{"compound": "Al4AsPN2", "space_group": "P-42m, no. 111", "method": "PET-OMAD-S (machine-learned potential)", "Hill-averaged shear modulus GH [GPa]": 65.53, "E_Hill [GPa]": 165.3, "single-crystal elastic constant C11 [GPa]": 189.6, "single-crystal elastic constant C12 [GPa]": 84.58, "single-crystal elastic constant C13 [GPa]": 80.17, "single-crystal elastic constant C33 [GPa]": 172.7}
{"compound": "wurtzite InAs", "method": "r²SCAN+rVV10", "Hill-averaged shear modulus GH [GPa]": 28.11, "E_Hill [GPa]": 72.90, "single-crystal elastic constant C11 [GPa]": 101.0, "single-crystal elastic constant C12 [GPa]": 44.72, "single-crystal elastic constant C13 [GPa]": 32.20, "measured": "InAs (F-43m): shear modulus = 29.5 GPa (isotropic average of measured elastic constants), Young's modulus = 74 GPa"}